Relaxed structures from a DFT study of K on Ta's site in Ta3N5 (Cmcm)

They can include metastable forms and reference structures, such as a clean host or a free molecule. Learned potentials proposed many of the starting structures, and made any amorphous part.

A periodic cell (KN100Ta59, charge +3, atomic moments summing to 0.7 μB), relaxed in r2SCAN with forces of up to 0.13 eV/Å left:
160
Lattice="5.8084 -5.1308 10.2984 5.8084 -5.1308 -10.2984 13.553 5.1308 0" pbc="T T T"
Ta 15.495 -1.374 -9.689
N 13.561 -1.953 -9.549
N 5.814 -4.649 -9.083
N 15.468 -2.453 -7.75
Ta 9.675 -3.083 -7.717
Ta 13.527 -3.128 -7.744
N 11.618 -2.417 -7.744
N 5.859 -4.75 -6.664
N 13.56 -4.652 -6.383
N 9.744 -4.621 -6.396
N 15.504 0.486 -6.367
Ta 19.34 -1.488 -6.095
N 9.69 -1.934 -5.952
N 13.543 -1.968 -5.939
N 17.384 -1.943 -5.95
N 21.314 -1.889 -5.909
Ta 9.71 -6.442 -5.755
Ta 11.611 -1.351 -5.783
Ta 15.451 -1.363 -5.775
Ta 7.672 -1.43 -5.729
Ta 9.726 -3.659 -4.566
Ta 13.558 -3.757 -4.544
Ta 17.42 -3.696 -4.536
N 18.399 0.176 -4.537
Ta 15.256 1.398 -4.503
N 15.493 -3.156 -4.398
N 11.65 -3.102 -4.406
N 7.854 -3.011 -4.406
N 19.346 -2.848 -4.367
N 13.464 1.91 -4.404
N 17.726 1.034 -4.285
N 9.691 -5.578 -3.94
N 13.552 -5.61 -3.932
N 11.54 -0.462 -3.931
N 15.402 -0.49 -3.928
N 7.633 -0.431 -3.915
K 7.177 -5.129 -3.424
Ta 7.686 -1.99 -2.663
N 15.572 2.432 -2.725
N 11.635 -7.843 -2.58
Ta 9.719 -7.153 -2.569
Ta 13.57 -7.131 -2.58
N 9.704 -2.683 -2.562
N 13.547 -2.717 -2.577
Ta 11.606 -1.995 -2.575
Ta 15.437 -2.011 -2.568
N 11.619 2.49 -2.594
Ta 13.546 3.147 -2.569
N 17.36 -2.739 -2.534
N 21.299 -2.664 -2.531
N 5.748 -2.583 -2.482
Ta 3.925 -1.835 -2.455
Ta 19.278 -2.241 -2.288
N 9.636 -5.597 -1.257
N 19.272 -0.534 -1.314
N 13.545 -5.604 -1.23
N 17.351 -5.607 -1.212
N 21.348 -5.595 -1.219
N 7.769 -0.458 -1.234
N 11.661 -0.458 -1.242
N 15.503 -0.481 -1.222
N 3.9 -0.437 -1.186
N 9.712 -8.284 -0.768
N 13.562 -8.269 -0.762
N 7.717 -3.19 -0.821
N 11.61 -3.132 -0.752
N 9.691 1.989 -0.783
N 13.582 1.995 -0.807
Ta 5.773 -3.715 -0.655
Ta 9.658 -3.728 -0.662
N 19.338 -3.296 -0.694
N 3.833 -3.138 -0.729
N 15.443 -3.142 -0.723
Ta 11.653 -8.861 -0.606
Ta 13.514 -3.761 -0.615
Ta 21.381 -3.765 -0.583
Ta 7.747 1.385 -0.647
Ta 11.621 1.387 -0.648
Ta 15.505 1.357 -0.618
Ta 17.309 -3.8 -0.547
Ta 9.662 -6.456 0.597
Ta 13.539 -6.476 0.627
Ta 17.434 -6.509 0.634
Ta 11.621 -1.369 0.599
Ta 15.47 -1.379 0.634
Ta 7.735 -1.344 0.566
Ta 13.558 3.775 0.561
N 11.604 -7.078 0.736
N 15.484 -7.104 0.749
N 5.804 -1.999 0.725
N 9.664 -1.955 0.72
N 21.279 -1.967 0.724
Ta 3.865 -1.357 0.68
Ta 19.353 -1.362 0.685
N 17.418 -1.977 0.774
N 13.546 -1.947 0.772
N 11.634 3.165 0.755
N 15.482 3.184 0.784
N 5.813 -4.653 1.193
N 21.34 -4.652 1.24
N 9.674 -4.619 1.207
N 13.528 -4.632 1.227
N 3.857 0.497 1.235
N 7.709 0.486 1.208
N 11.573 0.492 1.196
N 15.507 0.496 1.217
N 17.38 -4.658 1.266
N 9.64 -7.523 2.519
Ta 9.679 -3.062 2.524
Ta 11.527 1.973 2.532
N 13.553 2.643 2.548
Ta 11.623 -8.176 2.58
N 13.55 -7.524 2.565
Ta 5.851 -3.111 2.56
Ta 13.529 -3.109 2.597
Ta 17.399 -3.086 2.596
Ta 21.314 -3.137 2.585
N 3.897 -2.438 2.56
N 7.743 -2.404 2.564
N 11.605 -2.389 2.566
N 15.477 -2.403 2.594
N 19.379 -2.399 2.577
Ta 15.567 1.998 2.558
N 5.865 -4.651 3.9
N 9.681 -4.592 3.878
N 13.544 -4.63 3.932
N 17.404 -4.615 3.93
N 11.58 0.511 3.933
N 15.49 0.543 3.946
N 11.551 -7.096 4.313
Ta 9.699 -6.399 4.361
N 5.814 -1.994 4.385
N 9.677 -2.007 4.413
N 13.534 -1.915 4.378
N 17.421 -1.915 4.392
N 21.354 -2.047 4.494
Ta 7.749 -1.366 4.527
Ta 11.61 -1.337 4.548
Ta 15.462 -1.318 4.543
Ta 19.361 -1.345 4.505
Ta 13.517 -3.748 5.726
Ta 5.815 -3.751 5.764
Ta 9.677 -3.755 5.789
Ta 17.316 -3.765 5.763
Ta 15.481 1.447 5.789
N 3.864 -3.156 5.92
N 7.746 -3.174 5.912
N 11.599 -3.128 5.911
N 15.444 -3.101 5.905
N 9.694 -5.716 6.266
N 19.352 -0.495 6.342
N 11.678 -0.425 6.382
N 15.397 -0.412 6.383
N 9.682 -2.714 7.715
N 13.542 -2.647 7.733
Ta 11.626 -1.982 7.72
Ta 15.468 -1.97 7.721
N 19.396 -0.463 9.048
N 11.619 -3.135 9.534
Ta 9.692 -3.685 9.726

A periodic cell (KN50Ta29, charge +4), relaxed in r2SCAN with forces of up to 1.25 eV/Å left:
80
Lattice="0 -10.2616 0 0 0 10.2984 -9.6807 -5.1308 0" pbc="T T T"
Ta -7.74 -11.556 0.519
Ta -3.89 -11.62 0.607
Ta -9.679 -6.559 0.631
Ta -5.804 -6.463 0.588
Ta -1.972 -6.495 0.598
N -9.674 -12.246 0.691
N -7.723 -7.069 0.734
N -1.965 -1.964 0.749
N -5.864 -12.199 0.767
N -3.87 -7.077 0.759
N -7.701 -9.755 1.216
N -3.886 -9.748 1.209
N -2.004 -4.677 1.22
N -5.841 -4.615 1.205
N -9.647 -14.958 1.296
Ta -9.674 -13.387 2.34
Ta -5.827 -13.348 2.506
Ta -3.876 -8.224 2.536
Ta -1.991 -3.136 2.52
N -3.905 -2.429 2.544
N -0.011 -2.437 2.507
Ta -7.724 -8.244 2.566
N -5.783 -7.555 2.59
N -1.873 -7.475 2.59
N -7.867 -12.661 2.761
N -7.845 -9.685 3.936
N -3.682 -9.685 3.934
N -1.966 -4.654 3.894
N -5.781 -4.548 3.902
N -0.334 -9.405 4.242
Ta -0.058 -1.171 4.219
N -5.716 -12.043 4.31
N -7.793 -6.894 4.302
N -1.918 -1.98 4.261
N -3.871 -7.024 4.42
Ta -7.522 -11.615 4.539
Ta -3.763 -11.544 4.468
Ta -2.054 -6.493 4.484
Ta -5.852 -6.383 4.477
N -0.872 -8.392 4.885
Ta -7.777 -8.8 5.727
Ta -1.959 -3.739 5.709
Ta -5.746 -3.649 5.737
N -7.641 -13.155 5.794
Ta -3.965 -8.892 5.808
N -1.786 -8.449 5.819
N -3.821 -3.091 5.843
N -5.851 -8.272 5.857
N -0.054 -2.845 5.853
N -0.191 -1.362 6.12
N -3.95 -10.731 6.35
N -1.743 -5.612 6.304
N -5.78 -5.542 6.329
N -7.853 -10.598 6.388
K -8.205 -4.944 7.059
Ta -7.775 -12.176 7.605
N -3.804 -7.809 7.6
N -5.793 -12.94 7.7
Ta -3.883 -12.265 7.729
N -7.757 -7.755 7.749
Ta -5.768 -7.119 7.709
Ta -1.853 -7.056 7.72
N -9.669 -12.857 7.835
N -1.989 -2.843 7.761
Ta -0.092 -2.152 7.963
N -5.842 -5.584 9.035
N -1.952 -5.607 9.048
N -0.088 -0.498 9.04
N -7.688 -10.685 9.058
N -3.847 -10.734 9.059
N -7.755 -13.412 9.482
N -1.952 -8.281 9.527
N -5.758 -8.239 9.486
Ta -0.026 -8.816 9.571
Ta -5.857 -3.726 9.645
N -3.919 -3.121 9.57
Ta -3.851 -8.894 9.665
Ta -7.679 -8.84 9.668
Ta -2.035 -3.771 9.693
N -0.016 -3.225 9.665

A periodic cell (KN50Ta29, charge +4), relaxed in HSE06 with forces of up to 0.58 eV/Å left:
80
Lattice="0 -10.2616 0 0 0 10.2984 -9.6807 -5.1308 0" pbc="T T T"
Ta -7.771 -11.653 0.617
Ta -3.926 -11.619 0.607
Ta -9.655 -6.461 0.606
Ta -5.76 -6.481 0.607
N -7.719 -7.078 0.722
N -0.001 -7.095 0.721
Ta -1.924 -6.529 0.669
N -5.836 -12.267 0.782
N -3.856 -7.13 0.758
N -1.961 -1.963 0.756
N -9.679 -14.886 1.099
N -7.698 -9.77 1.188
N -3.861 -9.779 1.206
N -5.87 -4.658 1.23
N -2.073 -4.646 1.238
Ta -7.661 -8.241 2.513
N -1.945 -7.586 2.537
Ta -2.082 -3.092 2.514
N -0.018 -2.432 2.457
N -7.796 -12.706 2.58
Ta -3.841 -8.31 2.596
N -5.756 -7.575 2.574
Ta -5.885 -3.172 2.55
N -3.977 -2.414 2.626
Ta -0.026 -8.384 2.674
N -0.002 -9.882 3.874
N -3.871 -9.813 3.943
N -7.768 -9.655 3.901
N -5.602 -4.69 3.934
N -1.869 -4.547 3.901
Ta -0.025 -1.461 4.148
N -0.118 -7.07 4.333
N -7.73 -7.018 4.32
Ta -8.017 -11.515 4.417
Ta -1.937 -6.358 4.38
N -1.994 -1.96 4.369
N -5.967 -12.338 4.535
N -3.798 -7.22 4.488
Ta -5.769 -6.518 4.468
Ta -3.911 -11.625 4.556
N -7.033 -12.901 5.474
Ta -7.863 -8.789 5.735
Ta -4.127 -8.879 5.812
Ta -5.506 -3.861 5.8
Ta -1.841 -3.695 5.784
N -5.91 -8.35 5.908
N -3.732 -3.162 5.939
N -0.016 -2.779 5.92
N -8.093 -10.613 6.304
N -5.851 -5.681 6.348
N -1.884 -5.666 6.251
K -8.418 -4.658 6.336
N -4.098 -10.785 6.373
N -1.816 -9.531 6.355
N -1.18 -10.396 6.557
N -3.77 -7.812 7.549
N -5.793 -13.029 7.733
N -9.61 -12.724 7.749
Ta -7.714 -12.045 7.67
Ta -3.907 -12.263 7.775
N -7.721 -7.766 7.752
Ta -5.763 -7.125 7.763
Ta -1.8 -6.924 7.827
N -1.962 -2.717 7.77
Ta -0.01 -2.123 7.962
N -9.632 -5.585 8.941
N -7.628 -10.698 9.051
N -3.848 -10.74 9.089
N -5.766 -5.609 9.075
N -1.858 -5.553 9.111
N -7.732 -13.351 9.499
N -5.736 -8.282 9.508
N -1.921 -8.237 9.499
Ta -9.646 -13.915 9.636
N -9.67 -8.312 9.572
N -3.904 -3.145 9.577
Ta -7.644 -8.859 9.688
Ta -3.81 -8.878 9.704
Ta -5.848 -3.733 9.662
Ta -2.016 -3.708 9.749

A periodic cell (KN50Ta29, charge +3, net moment 1 μB), relaxed in HSE06 with forces of up to 0.39 eV/Å left:
80
Lattice="0 -10.2616 0 0 0 10.2984 -9.6807 -5.1308 0" pbc="T T T"
Ta -7.742 -11.632 0.58
Ta -3.892 -11.627 0.608
Ta -9.64 -6.474 0.62
Ta -5.796 -6.457 0.615
N -5.824 -12.242 0.734
N -0.009 -7.12 0.728
Ta -1.983 -6.537 0.68
N -7.722 -7.1 0.756
N -3.896 -7.113 0.771
N -1.921 -1.984 0.753
N -9.661 -14.917 1.176
N -7.667 -9.784 1.217
N -3.872 -9.777 1.217
N -2.083 -4.661 1.247
N -5.835 -4.632 1.202
N -9.662 -7.604 2.516
N -1.965 -7.523 2.538
Ta -2.052 -3.109 2.522
N -3.9 -2.421 2.532
Ta -5.846 -13.355 2.551
Ta -9.665 -13.309 2.578
N -7.749 -12.656 2.567
Ta -7.628 -8.307 2.563
Ta -3.865 -8.275 2.611
N -5.77 -7.575 2.599
N -9.66 -15.041 3.58
N -3.856 -9.771 3.938
N -5.713 -4.624 3.896
N -1.869 -4.579 3.905
N -7.731 -9.739 3.961
Ta -9.675 -6.629 4.173
N -5.8 -12.222 4.335
N -0.051 -7.087 4.294
N -1.968 -2.004 4.349
N -7.722 -7.011 4.377
Ta -1.889 -6.374 4.401
Ta -3.899 -11.61 4.524
N -3.8 -7.167 4.492
Ta -5.767 -6.422 4.517
Ta -7.822 -11.688 4.581
Ta -7.856 -8.852 5.73
Ta -5.759 -3.652 5.731
N -0.962 -10.088 5.757
Ta -4.12 -8.857 5.795
Ta -1.93 -3.686 5.782
N -7.602 -13.219 5.91
N -5.91 -8.357 5.926
N -3.826 -3.121 5.904
N -0.031 -2.843 5.926
N -1.609 -9.246 6.014
N -1.889 -5.664 6.275
N -5.829 -5.593 6.33
N -7.991 -10.659 6.383
N -3.954 -10.742 6.362
K -8.314 -5.096 6.856
N -3.774 -7.803 7.545
Ta -7.807 -12.212 7.646
N -5.777 -12.951 7.745
Ta -3.906 -12.25 7.731
N -7.724 -7.747 7.768
Ta -5.763 -7.112 7.755
Ta -1.875 -6.937 7.837
N -1.974 -2.772 7.764
N -0.044 -7.677 7.851
Ta -0.046 -2.228 8.007
N -0.065 -0.528 8.988
N -7.656 -10.714 9.085
N -3.829 -10.739 9.083
N -5.809 -5.6 9.063
N -1.917 -5.571 9.125
N -7.767 -13.418 9.484
N -5.738 -8.27 9.485
N -9.669 -8.4 9.598
N -1.969 -8.243 9.563
N -3.899 -3.139 9.574
Ta -7.631 -8.894 9.683
Ta -3.839 -8.905 9.718
Ta -0.031 -8.806 9.656
Ta -5.847 -3.72 9.655
Ta -2.044 -3.731 9.768

A periodic cell (KN50Ta29, charge +2), relaxed in HSE06 with forces of up to 0.44 eV/Å left:
80
Lattice="0 -10.2616 0 0 0 10.2984 -9.6807 -5.1308 0" pbc="T T T"
Ta -7.761 -11.629 0.594
Ta -3.896 -11.632 0.607
Ta -9.638 -6.469 0.604
Ta -5.78 -6.463 0.62
N -5.83 -12.241 0.737
N -7.713 -7.096 0.74
N -0.002 -7.119 0.729
Ta -1.941 -6.545 0.69
N -1.923 -1.979 0.73
N -3.877 -7.114 0.779
N -9.679 -14.912 1.101
N -7.687 -9.778 1.227
N -3.873 -9.779 1.218
N -2.043 -4.661 1.248
N -5.824 -4.636 1.202
N -9.663 -7.552 2.49
Ta -5.841 -3.095 2.548
Ta -2.022 -3.091 2.517
N -3.884 -2.415 2.523
N -7.754 -12.702 2.572
Ta -7.654 -8.278 2.567
Ta -3.859 -8.274 2.611
N -5.774 -7.565 2.594
N -1.949 -7.568 2.551
Ta -9.656 -13.422 2.662
N -9.602 -15.013 3.757
N -3.848 -9.77 3.939
N -5.699 -4.621 3.896
N -1.871 -4.566 3.896
N -7.732 -9.729 3.954
Ta -9.673 -6.554 4.176
N -5.792 -12.218 4.322
N -0.043 -7.034 4.286
N -1.957 -1.994 4.347
N -7.721 -7.017 4.374
Ta -1.881 -6.361 4.392
Ta -3.893 -11.609 4.522
N -3.803 -7.163 4.49
Ta -5.769 -6.42 4.516
Ta -7.821 -11.674 4.575
Ta -7.859 -8.838 5.725
Ta -5.751 -3.646 5.728
Ta -4.126 -8.854 5.797
Ta -1.917 -3.676 5.772
N -7.59 -13.207 5.903
N -1.055 -10.08 5.894
N -5.909 -8.341 5.922
N -3.82 -3.115 5.9
N -0.028 -2.856 5.952
N -1.665 -9.203 6.112
N -1.896 -5.657 6.267
N -5.83 -5.584 6.332
N -3.982 -10.743 6.36
N -7.974 -10.649 6.377
K -8.343 -5.086 6.774
N -3.784 -7.794 7.545
Ta -7.811 -12.205 7.644
N -5.771 -12.958 7.745
Ta -3.906 -12.249 7.729
N -7.717 -7.748 7.772
N -0.04 -7.638 7.821
Ta -5.764 -7.102 7.758
Ta -1.871 -6.932 7.836
N -1.979 -2.772 7.763
Ta -0.043 -2.233 7.996
N -0.057 -0.524 8.94
N -7.644 -10.718 9.088
N -3.828 -10.735 9.079
N -5.796 -5.596 9.065
N -1.923 -5.572 9.127
N -7.766 -13.415 9.475
N -5.733 -8.268 9.492
N -1.966 -8.243 9.547
N -9.664 -8.401 9.594
N -3.899 -3.139 9.576
Ta -7.629 -8.901 9.69
Ta -3.836 -8.902 9.725
Ta -0.026 -8.815 9.651
Ta -5.849 -3.717 9.657
Ta -2.039 -3.732 9.766

A periodic cell (KN50Ta29, charge +1, net moment 1 μB), relaxed in HSE06 with forces of up to 0.43 eV/Å left:
80
Lattice="0 -10.2616 0 0 0 10.2984 -9.6807 -5.1308 0" pbc="T T T"
Ta -7.747 -11.615 0.612
Ta -3.884 -11.635 0.612
Ta -9.655 -6.461 0.624
Ta -5.793 -6.473 0.623
N -9.675 -12.234 0.717
N -5.817 -12.241 0.737
N -7.729 -7.089 0.744
Ta -1.941 -6.554 0.675
N -1.924 -1.987 0.727
N -3.884 -7.121 0.777
N -0.019 -9.77 1.101
N -7.722 -9.762 1.24
N -3.877 -9.78 1.209
N -2.015 -4.674 1.242
N -5.82 -4.643 1.208
N -1.952 -7.573 2.545
Ta -5.824 -3.097 2.546
Ta -1.987 -3.087 2.523
N -3.877 -2.421 2.515
N -0.004 -2.361 2.542
Ta -9.635 -13.372 2.636
N -7.729 -12.663 2.559
Ta -3.875 -8.261 2.608
Ta -7.705 -8.239 2.598
N -5.799 -7.556 2.599
N -9.499 -14.979 3.672
N -3.874 -9.787 3.922
N -5.719 -4.631 3.905
N -1.881 -4.593 3.888
N -7.732 -9.707 3.956
N -5.787 -12.222 4.315
N -0.024 -7.005 4.262
N -1.98 -2.046 4.342
Ta -0.051 -1.304 4.285
N -7.76 -6.994 4.403
Ta -1.887 -6.386 4.394
Ta -3.895 -11.623 4.514
N -3.813 -7.166 4.46
Ta -5.783 -6.442 4.53
Ta -7.807 -11.657 4.588
Ta -7.842 -8.81 5.731
Ta -5.748 -3.657 5.72
N -1.042 -10.091 5.771
Ta -4.064 -8.897 5.786
Ta -1.914 -3.703 5.76
N -7.576 -13.186 5.908
N -5.885 -8.313 5.913
N -3.821 -3.134 5.909
N -0.042 -2.893 5.979
N -1.714 -9.193 6.051
N -1.891 -5.687 6.268
N -5.824 -5.581 6.343
N -4.025 -10.762 6.354
N -7.941 -10.635 6.379
K -8.347 -5.038 6.845
N -3.791 -7.829 7.569
Ta -3.907 -12.267 7.739
Ta -7.784 -12.187 7.656
Ta -5.76 -7.122 7.74
N -5.769 -12.97 7.756
N -7.722 -7.744 7.773
Ta -1.856 -6.994 7.809
N -1.986 -2.784 7.768
N -0.002 -7.615 7.854
Ta -0.053 -2.23 7.995
N -0.057 -0.527 8.958
N -7.62 -10.706 9.101
N -3.829 -10.744 9.072
N -5.806 -5.607 9.067
N -1.95 -5.603 9.105
N -7.753 -13.418 9.49
N -5.741 -8.27 9.496
N -1.957 -8.261 9.546
Ta -0.014 -8.821 9.65
N -9.674 -8.411 9.586
N -3.897 -3.152 9.581
Ta -7.64 -8.89 9.704
Ta -3.838 -8.907 9.707
Ta -5.847 -3.735 9.66
Ta -2.038 -3.766 9.752

A periodic cell (KN50Ta29), relaxed in HSE06 with forces of up to 0.43 eV/Å left:
80
Lattice="0 -10.2616 0 0 0 10.2984 -9.6807 -5.1308 0" pbc="T T T"
Ta -7.688 -11.644 0.603
Ta -3.862 -11.613 0.64
Ta -5.827 -6.482 0.641
Ta -1.999 -6.507 0.607
Ta -0.004 -1.485 0.647
N -0.01 -7.095 0.722
N -5.794 -12.231 0.761
N -7.753 -7.102 0.819
N -3.903 -7.101 0.762
N -1.944 -1.974 0.818
N -7.683 -9.814 1.228
N -3.883 -9.769 1.239
N -2.022 -4.683 1.229
N -5.819 -4.638 1.236
N -0.011 -9.846 1.363
Ta -0.021 -8.053 2.535
N -0.01 -2.686 2.52
N -7.731 -12.642 2.562
Ta -7.64 -8.347 2.58
Ta -3.885 -8.233 2.59
N -5.788 -7.586 2.56
N -1.969 -7.512 2.565
Ta -2.076 -3.21 2.583
Ta -5.835 -3.102 2.597
N -3.915 -2.447 2.558
N -0.004 -10.05 2.841
N -5.816 -4.614 3.949
N -7.662 -9.782 3.977
N -3.881 -9.745 3.951
N -2.028 -4.65 3.975
Ta -0.003 -1.397 4
N -7.747 -7.053 4.263
N -0.007 -7.074 4.285
N -1.951 -1.931 4.268
N -5.786 -12.21 4.377
N -3.908 -7.072 4.372
Ta -3.862 -11.584 4.545
Ta -5.828 -6.452 4.55
Ta -7.771 -11.693 4.613
Ta -1.926 -6.558 4.613
Ta -7.723 -8.879 5.748
Ta -1.965 -3.744 5.745
Ta -3.898 -8.828 5.79
Ta -5.791 -3.695 5.795
N -5.855 -8.243 5.927
N -3.832 -3.113 5.931
N 0 -2.958 5.855
N -7.603 -13.253 5.963
K -0.007 -9.353 5.981
N -2.088 -8.118 5.966
N -0.009 -1.497 6.032
N -7.872 -10.685 6.409
N -3.836 -10.713 6.378
N -5.849 -5.583 6.377
N -1.816 -5.55 6.408
Ta -7.731 -12.258 7.706
Ta -1.947 -7.124 7.707
N -5.751 -12.932 7.781
Ta -3.841 -12.24 7.753
N -7.757 -7.868 7.798
N -3.937 -7.802 7.787
Ta -5.836 -7.112 7.756
N -1.929 -2.736 7.797
Ta -9.679 -7.168 7.934
N -0.003 -7.702 7.963
N -7.678 -10.729 9.089
N -3.856 -10.729 9.099
N -5.829 -5.6 9.098
N -2.008 -5.599 9.091
N 0 -0.458 9.077
N -7.72 -13.412 9.561
Ta -0.014 -8.766 9.642
N -5.824 -8.264 9.582
N -1.971 -8.288 9.557
N -3.869 -3.134 9.582
Ta -7.7 -8.91 9.689
Ta -3.897 -8.873 9.693
Ta -2.001 -3.777 9.689
Ta -5.805 -3.743 9.691
N -0.004 -3.171 9.662

A periodic cell (KN50Ta29, charge -1, net moment 1 μB), relaxed in HSE06 with forces of up to 0.51 eV/Å left:
80
Lattice="0 -10.2616 0 0 0 10.2984 -9.6807 -5.1308 0" pbc="T T T"
Ta -7.717 -11.662 0.63
Ta -3.859 -11.61 0.638
Ta -9.67 -6.481 0.609
Ta -5.804 -6.478 0.642
Ta -1.944 -6.527 0.627
N -9.678 -12.234 0.733
N -5.794 -12.241 0.77
N -7.736 -7.081 0.769
N -3.876 -7.108 0.772
N -1.937 -1.953 0.767
N -9.677 -14.913 1.12
N -3.878 -9.768 1.238
N -1.989 -4.679 1.25
N -5.798 -4.638 1.236
N -7.692 -9.81 1.25
N -9.679 -7.671 2.422
N -7.719 -12.683 2.573
Ta -7.672 -8.299 2.561
Ta -3.878 -8.232 2.591
Ta -0.008 -8.198 2.632
N -5.803 -7.563 2.56
N -1.955 -7.562 2.579
Ta -2.017 -3.167 2.563
Ta -5.815 -3.102 2.598
N -3.874 -2.426 2.56
N -9.664 -14.912 3.732
N -3.882 -9.743 3.947
N -5.79 -4.614 3.944
N -7.636 -9.759 3.961
Ta -9.675 -6.447 4.015
N -2.027 -4.628 3.959
N -9.676 -12.06 4.229
N -7.762 -7.061 4.309
N -1.915 -1.931 4.312
N -5.766 -12.207 4.37
N -3.906 -7.066 4.364
Ta -3.852 -11.576 4.546
Ta -5.816 -6.444 4.549
Ta -7.77 -11.682 4.595
Ta -1.901 -6.551 4.593
Ta -7.666 -8.884 5.731
Ta -1.999 -3.752 5.73
Ta -3.854 -8.816 5.79
Ta -5.814 -3.684 5.796
N -7.621 -13.239 5.948
N -5.818 -8.242 5.921
N -2.047 -8.106 5.948
N -3.844 -3.113 5.924
N -9.671 -8.205 5.979
N -9.679 -6.816 6.017
K -9.676 -14.617 6.306
N -7.817 -10.667 6.404
N -3.8 -10.709 6.376
N -5.868 -5.58 6.375
N -1.851 -5.534 6.403
Ta -7.749 -12.235 7.708
Ta -1.903 -7.1 7.706
N -5.745 -12.95 7.768
Ta -3.847 -12.24 7.756
N -7.719 -7.851 7.804
N -3.917 -7.813 7.774
Ta -5.804 -7.11 7.762
N -1.943 -2.718 7.799
N -9.671 -12.691 7.939
Ta -9.666 -7.329 8.032
N -9.669 -5.618 8.95
N -7.626 -10.73 9.111
N -3.864 -10.725 9.095
N -5.797 -5.595 9.096
N -2.027 -5.6 9.114
N -7.717 -13.409 9.543
N -1.949 -8.284 9.537
N -5.791 -8.263 9.582
N -3.875 -3.131 9.582
Ta -7.66 -8.923 9.722
Ta -3.869 -8.869 9.693
Ta -0.001 -8.81 9.674
N -9.672 -8.399 9.673
Ta -2.012 -3.787 9.721
Ta -5.806 -3.737 9.691

A periodic cell (KN50Ta29, charge -2), relaxed in HSE06:
80
Lattice="0 -10.2616 0 0 0 10.2984 -9.6807 -5.1308 0" pbc="T T T"
Ta -7.724 -11.652 0.635
Ta -3.865 -11.62 0.638
Ta -9.67 -6.499 0.623
Ta -5.796 -6.489 0.642
Ta -1.936 -6.518 0.634
N -9.677 -12.233 0.739
N -5.803 -12.239 0.766
N -7.736 -7.084 0.77
N -3.868 -7.107 0.768
N -1.936 -1.954 0.769
N -9.676 -14.912 1.118
N -3.884 -9.773 1.235
N -1.971 -4.682 1.25
N -5.795 -4.642 1.233
N -7.706 -9.814 1.251
N -9.678 -7.666 2.452
N -5.793 -7.57 2.542
N -3.885 -2.433 2.539
N -7.726 -12.7 2.571
Ta -7.683 -8.29 2.562
Ta -3.876 -8.239 2.588
Ta -0.008 -8.232 2.637
N -1.949 -7.577 2.578
Ta -2.009 -3.157 2.564
Ta -5.819 -3.108 2.593
N -9.67 -14.948 3.738
N -3.88 -9.748 3.947
N -5.79 -4.617 3.945
N -7.653 -9.77 3.955
N -2.015 -4.64 3.953
Ta -9.674 -6.471 4.131
N -9.676 -12.089 4.245
N -7.725 -7.086 4.283
N -1.95 -1.962 4.286
N -5.769 -12.211 4.364
N -3.902 -7.071 4.359
Ta -3.852 -11.587 4.546
Ta -5.815 -6.455 4.549
Ta -7.775 -11.682 4.601
Ta -1.897 -6.551 4.598
Ta -7.695 -8.873 5.72
Ta -1.969 -3.74 5.718
Ta -3.864 -8.82 5.79
Ta -5.802 -3.689 5.793
N -9.67 -8.156 5.928
N -5.828 -8.239 5.92
N -3.835 -3.11 5.925
N -7.605 -13.24 5.957
N -2.062 -8.107 5.957
N -9.68 -6.677 6.092
K -9.675 -14.553 6.294
N -7.833 -10.668 6.397
N -3.811 -10.713 6.375
N -5.852 -5.583 6.375
N -1.83 -5.534 6.396
Ta -7.746 -12.229 7.712
Ta -1.905 -7.094 7.709
N -5.737 -12.949 7.772
Ta -3.836 -12.25 7.756
N -7.716 -7.888 7.814
N -3.927 -7.817 7.777
Ta -5.815 -7.119 7.761
N -1.946 -2.755 7.811
N -9.672 -12.663 7.944
Ta -9.665 -7.263 7.965
N -9.668 -5.596 8.952
N -7.627 -10.731 9.113
N -3.856 -10.728 9.09
N -5.804 -5.598 9.092
N -2.031 -5.601 9.115
N -7.718 -13.415 9.535
N -1.949 -8.291 9.531
N -5.793 -8.263 9.593
N -3.874 -3.13 9.592
Ta -7.684 -8.912 9.707
Ta -3.871 -8.872 9.689
Ta -0.002 -8.811 9.678
N -9.673 -8.374 9.666
Ta -1.991 -3.779 9.705
Ta -5.806 -3.739 9.687
